Compound & Space group & Case & Functional & Remark & Result & measured \\
\hline
tantalum molybdenum vanadium carbide (TaMo₄VC₃) & #156 & - & PBEsol & - & ρ(300 K) 15.1 μΩ cm & - \\
scheelite-type NaBiW₂O₈ & #82 & - & MS-B86bl & - & cell volume per atom 13.9 A^3/atom & - \\
2H-WS2 & P63/mmc & - & rev-vdW-DF2 & - & cell volume per atom 18.0 A^3/atom & volume 17.68 Å³/atom (diffraction) \\
Ga₂InAsSb₂ & #44 & - & PBEsol & - & lowest zone-centre optic mode frequency (negative when imaginary) 41.83 cm⁻¹ & - \\
hafnium manganese germanide (HfMnGe) & #189 & - & HSE12s & - & cell volume per atom 17.5 A^3/atom & - \\
indium gallium aluminum arsenide (InGa₂AlAs₄) & #25 & +1.6% (100) biaxial strain & HSE06 & - & maximum distance from In to its first-shell neighbors 2.635 Å; perpendicular strain ε⊥ along the (100) normal -0.849 % & - \\
Ba2MgIn3 & Cm & +1.5% biaxial strain in the (001) plane & mBEEF & - & N(E) within ~0.2 eV of EF 0.500 states/eV per atom & - \\
scandium yttrium nitride (Sc₄Y₃N₇) & #160 & - & PBEsol & - & calculated band gap Eg 0.00 eV & - \\
Sn₂Ge₂S₂TeSe & #6 & - & vdW-DF3-opt1 & - & hole effective mass mh* harmonically averaged over directions 0.424 mₑ; enthalpy of mixing ΔH_mix from the Pmn21 end members SnGeSSe and SnGeSTe 4.504 meV per atom & - \\
intermetallic PdRh₃Co₆ & #38 & - & r²SCAN & doubtful: it includes the strain energy of another functional's geometry & ΔHf 0.04 eV atom⁻¹ & - \\
RbO₂Cl & #63 & (001) biaxial strain, ε∥ = +1%, ε⊥ = 0 & r²SCAN & - & mean nearest-neighbour distance 1.923 Å; minimum distance from O to its nearest neighbors 1.574 Å; maximum distance from O to its first-shell neighbors 1.574 Å & - \\
gold scandium sulfide (AuScS₂) & #166 & - & HSE06+BSE & - & binding energy of the lowest Q = 0 exciton 0.190 eV; 589 nm refractive index with excitonic contributions included 3.027 & - \\
In₂Ga₂P₂SbAs & #3 & - & LDA & - & calculated band gap Eg 0.00 eV & - \\
Cd₃Zn₂STe₄ & #160 & - & Stillinger-Weber (force field) & - & bulk modulus 50 GPa & - \\
ScPdCoGa & F-43m & - & SevenNet-0 (machine-learned potential) & not the ground state & lowest zone-centre optic mode frequency (negative when imaginary) 81.17 cm⁻¹ & - \\
Fr₂NaGaCl₃F₃ & #42 & - & PBEsol & - & ΔHf -2.17 eV atom⁻¹ & - \\
CsCl-type H₄NF & - & - & HSE06 & without LO-TO splitting & highest-frequency Γ mode without LO–TO splitting 3190 cm⁻¹ & H4NF (P63mc): highest zone-centre phonon 2876 cm⁻¹ (powder, Raman spectroscopy) \\
Y4AsN3 & Pm-3m & - & vdW-DF2 & - & ΔHf -1.40 eV atom⁻¹ & - \\
K₃Na₆As₂P & #71 & -1.5% (010) biaxial strain & PET-OMat-S (machine-learned potential) & - & E_strained − E_unstrained 1.338 meV per atom; mean biaxial stress (tension positive) -0.570 GPa & - \\
SrHfF6 & Fm-3m & started as Fm-3m & PBEsol & without LO-TO splitting & highest-frequency Γ mode without LO–TO splitting 620 cm⁻¹ & - \\
rubidium lithium cadmium selenide (RbLiCdSe₂) & #119 & - & LDA & - & calculated minimum direct band gap 1.405 eV & - \\
Zr3Mo & Immm & - & rMS-RPBEl & - & N(E) within ~0.2 eV of EF 1.048 states/eV per atom; mean Fermi speed 3.669 10⁵ m/s & - \\
ScZr2ZnN & P4/mmm & - & PET-OMat-S (machine-learned potential) & - & polycrystalline shear modulus in the Voigt-Reuss-Hill approximation 82.57 GPa; Hill Young's modulus EH 204.3 GPa; elastic stiffness c11 277.6 GPa; elastic stiffness c12 70.68 GPa; elastic stiffness c13 60.15 GPa; elastic stiffness c33 233.3 GPa & - \\
scheelite-type ScVO₄ & - & - & HSE06 & - & calculated band gap Eg 3.94 eV & ScVO4 (I41/amd): optical gap 3.49 eV (77 K, lowest band of the luminescence excitation spectrum) \\
vanadium gallium nitride (V₃GaN) & #63 & - & vdW-DF-cx & doubtful: it includes the strain energy of another functional's geometry & ΔHf -0.85 eV atom⁻¹ & - \\
K₂HgSiSe₄ & #121 & -1.2% [001] uniaxial strain & LDA & - & cell volume per atom 24.9 A^3/atom & - \\
zinc vanadium oxide (ZnV₂O₆) & #38 & at 2 gigapascals & HSEsol & - & calculated band gap Eg 3.19 eV & ZnV2O6 (C2/m) at ambient pressure: band gap 2.09 eV (powder, diffuse reflectance) \\
zirconium vanadium nitride (Zr₃VN₂) & #38 & - & PET-MAD-S 1.6 (machine-learned potential) & - & cell volume per atom 14.6 A^3/atom & - \\
cadmium mercury zinc sulfide (CdHg₂ZnS₄) & #160 & - & PBEsol+D3(BJ) & - & ΔHf -0.53 eV atom⁻¹ & - \\
InSbSSe₂ & #156 & +1.5% shear, axes [11-20] and [1-100] & LAK & - & calculated minimum direct band gap 0.923 eV & - \\
rubidium silver rhodium fluoride (RbAg₂RhF₆) & #148 & - & HSE06 & - & calculated minimum direct band gap 3.813 eV & - \\
GeSiC₂ & #160 & -0.5% [0001] uniaxial strain & PBEsol & - & E_strained − E_unstrained 0.430 meV per atom; uniaxial stress σ (positive in tension) -2.305 GPa & - \\